First-principles data

Task: estimate the PBEsol result for CuPt-type In0.5Ga0.5As ((0001)-plane biaxial strain: -1%).
Answer: length of lattice vector a 4.114 angstrom, c lattice constant 20.54 angstrom, volumetric mass density 5.533 g/cm³, ⟨dNN⟩ 2.491 angstrom, shortest bond length from Ga to its first coordination sphere 2.445 angstrom and maximum distance from Ga to its first-shell neighbors 2.497 angstrom

Q: What does LDA give for YLiS2O8 (space group Amm2, #38) (at a pressure of 10 GPa)?
A: The length of lattice vector a is 6.368 angstrom, the unit-cell parameter b is 6.493 angstrom, the c lattice constant is 5.903 angstrom, the volumetric mass density is 3.917 g/cm³, the ⟨dNN⟩ is 1.570 angstrom and the shortest bond length from O to its first coordination sphere is 1.447 angstrom.

As measured, unstrained CdSe (P63mc) has a density of 5.74 g/cm³ (300 K). As measured, unstrained CdSe (hexagonal, P63mc) has a = 4.3, c = 7.02 Å (single crystal).
Q: What does PBEsol give for wurtzite cadmium selenide (under uniaxial strain of +1.5% in the [0001] direction)?
A: The length of lattice vector a is 4.275 angstrom, the c lattice constant is 7.118 angstrom, the volumetric mass density is 5.641 g/cm³, the ⟨dNN⟩ is 2.632 angstrom, the shortest bond length from Se to its first coordination sphere is 2.632 angstrom and the maximum distance from Se to its first-shell neighbors is 2.644 angstrom.

Q: What does PBEsol give for GeSiCSn (space group Pmn21, #31) (under uniaxial strain of -2% in the [001] direction)?
A: The length of lattice vector a is 3.751 angstrom, the unit-cell parameter b is 7.448 angstrom, the c lattice constant is 5.166 angstrom, the volumetric mass density is 5.326 g/cm³, the ⟨dNN⟩ is 2.074 angstrom and the shortest bond length from C to its first coordination sphere is 1.876 angstrom.

Task: estimate the PBE result for MnFe4 (space group I4/mmm) (+1% biaxial strain in the (001) plane) (remark: doubtful).
Answer: length of lattice vector a 2.471 angstrom, c lattice constant 18.80 angstrom, volumetric mass density 8.055 g/cm³, ⟨dNN⟩ 2.471 angstrom, shortest bond length from Mn to its first coordination sphere 2.471 angstrom and maximum distance from Mn to its first-shell neighbors 2.492 angstrom

Task: estimate the PBE result for Re2MoO9 (space group P4/mmm) (+2.4% biaxial strain in the (001) plane).
Answer: length of lattice vector a 3.891 angstrom, c lattice constant 11.37 angstrom, volumetric mass density 5.909 g/cm³, ⟨dNN⟩ 1.912 angstrom, shortest bond length from Re to its first coordination sphere 1.864 angstrom and maximum distance from Re to its first-shell neighbors 1.945 angstrom

Q: What does PBEsol give for ordered YSc0.5In0.5N2 (space group P2/m, #10) ((010)-plane biaxial strain: -1%)?
A: The length of lattice vector a is 5.687 angstrom, the unit-cell parameter b is 3.364 angstrom, the c lattice constant is 5.760 angstrom, the volumetric mass density is 6.330 g/cm³, the ⟨dNN⟩ is 2.317 angstrom and the shortest bond length from In to its first coordination sphere is 2.340 angstrom.

In experiments on CoSO4 (Cmcm), a = 5.198 Å (298 K, powder X-ray diffraction, on the paper's own axes). In experiments on CoSO4 (low-temperature orthorhombic, NiSO4 type, Cmcm) at ambient pressure, the density is 3.87 g/cm³ (powder, 298 K).
Q: What does PBE give for α-cobalt sulfate (at a pressure of 4.5 GPa)?
A: The length of lattice vector a is 5.216 angstrom, the unit-cell parameter b is 7.807 angstrom, the c lattice constant is 6.449 angstrom, the volumetric mass density is 3.920 g/cm³, the ⟨dNN⟩ is 1.575 angstrom and the shortest bond length from O to its first coordination sphere is 1.475 angstrom.

In experiments on ZrO2 (tetragonal, P42/nmc) at ambient pressure, a = 5.11 Å (face-centred fluorite-type cell) and the density is 6.1 g/cm³ (theoretical density).
Task: estimate the PBEsol result for t-zirconia (at a pressure of 6 GPa).
Answer: length of lattice vector a 3.559 angstrom, c lattice constant 5.104 angstrom, volumetric mass density 6.330 g/cm³, ⟨dNN⟩ 2.076 angstrom, shortest bond length from Zr to its first coordination sphere 2.076 angstrom and maximum distance from Zr to its first-shell neighbors 2.076 angstrom

Task: estimate the PBEsol result for InAlPAs (space group Pmm2) (+2% uniaxial strain along [100]).
Answer: length of lattice vector a 4.148 angstrom, unit-cell parameter b 4.092 angstrom, c lattice constant 5.709 angstrom, volumetric mass density 4.244 g/cm³, ⟨dNN⟩ 2.460 angstrom and shortest bond length from As to its first coordination sphere 2.461 angstrom

Q: What does PBEsol give for Sr2BiTaO6 (space group Amm2, #38) ((010)-plane biaxial strain: +1%)?
A: The length of lattice vector a is 8.255 angstrom, the unit-cell parameter b is 6.113 angstrom, the c lattice constant is 6.587 angstrom, the volumetric mass density is 6.605 g/cm³, the ⟨dNN⟩ is 2.083 angstrom and the shortest bond length from Bi to its first coordination sphere is 2.195 angstrom.

Task: estimate the PBE+D3(BJ) result for NbWMo2Se8 (space group Pmm2, #25) ((010)-plane biaxial strain: +1.6%).
Answer: length of lattice vector a 3.370 angstrom, unit-cell parameter b 12.54 angstrom, c lattice constant 5.838 angstrom, volumetric mass density 7.408 g/cm³, ⟨dNN⟩ 2.549 angstrom and shortest bond length from Mo to its first coordination sphere 2.546 angstrom

Task: estimate the PBEsol result for ordered Sc0.5In0.5N (space group R-3m, #166) ((0001)-plane biaxial strain: +1.2%).
Answer: length of lattice vector a 3.291 angstrom, c lattice constant 15.46 angstrom, volumetric mass density 6.451 g/cm³, ⟨dNN⟩ 2.277 angstrom, shortest bond length from N to its first coordination sphere 2.258 angstrom and maximum distance from N to its first-shell neighbors 2.334 angstrom

Task: estimate the PBEsol result for NbTi3O8 (space group P2/m, #10) ((010)-plane biaxial strain: -1%).
Answer: length of lattice vector a 4.611 angstrom, unit-cell parameter b 2.977 angstrom, c lattice constant 9.229 angstrom, volumetric mass density 4.779 g/cm³, ⟨dNN⟩ 1.956 angstrom and shortest bond length from Ti to its first coordination sphere 1.930 angstrom

Measurements on CuAlO2 (P63/mmc) at ambient pressure find a = 2.858, c = 11.293 Å (diffraction). Measurements on CuAlO2 (delafossite, R-3m) at ambient pressure find a density of 5.06 g/cm³.
Task: estimate the PBEsol result for 2H-copper aluminum oxide (space group P63/mmc, #194) (at a pressure of 8 GPa).
Answer: length of lattice vector a 2.800 angstrom, c lattice constant 11.21 angstrom, volumetric mass density 5.346 g/cm³, ⟨dNN⟩ 1.848 angstrom, shortest bond length from Al to its first coordination sphere 1.883 angstrom and maximum distance from Al to its first-shell neighbors 1.883 angstrom

Q: What does PBEsol give for NbMoN2 (space group P-6m2, #187) ((0001)-plane biaxial strain: -1%)?
A: The length of lattice vector a is 2.903 angstrom, the c lattice constant is 5.486 angstrom, the volumetric mass density is 8.997 g/cm³, the ⟨dNN⟩ is 2.157 angstrom, the shortest bond length from Mo to its first coordination sphere is 2.148 angstrom and the maximum distance from Mo to its first-shell neighbors is 2.148 angstrom.

Q: What does PBE+U give for MgMnZr2O6 (space group R3)?
A: The length of lattice vector a is 5.428 angstrom and the c lattice constant is 14.41 angstrom.

Q: What does PBEsol give for ordered Ge0.625Si0.375 (space group R3m, #160) (under uniaxial strain of +0.75% in the [0001] direction)?
A: The length of lattice vector a is 3.935 angstrom, the c lattice constant is 38.85 angstrom, the volumetric mass density is 4.278 g/cm³, the ⟨dNN⟩ is 2.406 angstrom, the shortest bond length from Si to its first coordination sphere is 2.403 angstrom and the maximum distance from Si to its first-shell neighbors is 2.412 angstrom.

Task: estimate the PBE+U result for VSe2O6 (space group P21/c, #14).
Answer: length of lattice vector a 5.258 angstrom, unit-cell parameter b 7.113 angstrom, c lattice constant 9.242 angstrom and ∠(a, c) of the conventional cell 124.1 °

Q: What does PBEsol give for HfNbTi2O8 (space group P422, #89)?
A: The length of lattice vector a is 5.002 angstrom and the c lattice constant is 4.838 angstrom.

As measured, AlCu (C2/m) has a density of 5.31 g/cm³ (η).
Task: estimate the LDA result for η2-AlCu.
Answer: length of lattice vector a 11.82 angstrom, unit-cell parameter b 4.017 angstrom, c lattice constant 6.767 angstrom, volumetric mass density 5.703 g/cm³, ⟨dNN⟩ 2.418 angstrom and ∠(a, c) of the conventional cell 124.9 °

Task: estimate the r2SCAN result for InNa3Se2 (space group Pmmm) (at 2 GPa).
Answer: length of lattice vector a 3.988 angstrom, c lattice constant 8.163 angstrom and maximum distance from Se to its first-shell neighbors 2.894 angstrom

In the lab, FeSb3 (Im-3) shows a = 9.212 Å (skutterudite).
Q: What does PBEsol give for FeSb3 (space group Im-3)?
A: The length of lattice vector a is 9.045 angstrom, the volumetric mass density is 7.559 g/cm³, the ⟨dNN⟩ is 2.511 angstrom, the shortest bond length from Sb to its first coordination sphere is 2.511 angstrom and the maximum distance from Sb to its first-shell neighbors is 2.511 angstrom.

Q: What does PBEsol give for AgCu2AuSn2 (space group I4mm) (at 1.5 GPa)?
A: The length of lattice vector a is 4.087 angstrom, the c lattice constant is 12.59 angstrom, the volumetric mass density is 10.57 g/cm³, the ⟨dNN⟩ is 2.659 angstrom, the shortest bond length from Cu to its first coordination sphere is 2.617 angstrom and the maximum distance from Cu to its first-shell neighbors is 2.890 angstrom.